Calculated properties

| Crystal | Symmetry | Case | Theory | Remark | Result | observed |
|---|---|---|---|---|---|---|
| SnCoH3 | Cmcm | +1.5% uniaxial deformation along [001] | PBE+D3(BJ) | - | V/N 10.1 Å3/atom | - |
| Co7Fe | Fmmm | biaxially strained by -3% in the (010) plane, cell otherwise fixed | DFT (PBE) | doubtful | energy difference ΔE with respect to the unstrained lattice 31.69 meV per atom | - |
| Sc6YN7 | R-3m | - | DFT (LDA) | - | ΔE_f -2.35 eV/atom | - |
| tetragonal PbO | - | -1.5% (001) biaxial strain | DFT (LDA) | - | energy difference ΔE with respect to the unstrained lattice 3.865 meV per atom; mean in-plane normal stress in the tension-positive convention -2.239 GPa | - |
| rutile ZnF2 | P4_2/mnm | -1.5% uniaxial deformation along [001] | DFT (PBE) | - | static k value 8.2 | - |
| VNbSi2 | Cmmm | - | rVV10 | - | density of states at the Fermi energy 0.658 states/eV per atom; average v_F 4.887 10⁵ m/s | - |
| NbBi2LiO6 | Pm | biaxially strained by +3% in the (010) plane, cell otherwise fixed | DFT (PBEsol) | doubtful | CBM effective mass 0.86 mₑ | - |
| rocksalt HgS | Fm-3m | - | DFT (LDA) | - | V/N 19.9 Å3/atom | HgS (F-43m): volume = 25.05 Å³/atom (diffraction) |
| CoZnO3 | R-3 | -0.5% uniaxial strain along [0001] | DFT (PBEsol) | - | a-axis length 4.891 Å; unit-cell parameter c 13.45 Å; density 6.164 g cm⁻³; mean distance to the closest neighbouring atom 1.877 Å; shortest O–X distance (X in the first shell) 1.855 Å; longest O–neighbour distance in the first coordination sphere 1.965 Å | - |
| TiHf2N3 | P-3m1 | -3% (0001) biaxial strain | DFT (PBEsol) | - | a-axis length 3.035 Å; unit-cell parameter c 7.789 Å; density 11.94 g cm⁻³; mean distance to the closest neighbouring atom 2.167 Å; shortest Hf–X distance (X in the first shell) 2.200 Å; longest Hf–neighbour distance in the first coordination sphere 2.216 Å | - |
| 1T-PtTe2 | - | - | DFT (LDA) | - | ab-plane ρ × λ 14.04 10⁻¹⁶ Ω m²; ρλ along the c-axis 16.91 10⁻¹⁶ Ω m² | - |
| YSc | R-3m | - | DFT (PBE) | - | ΔE_f 0.08 eV/atom | - |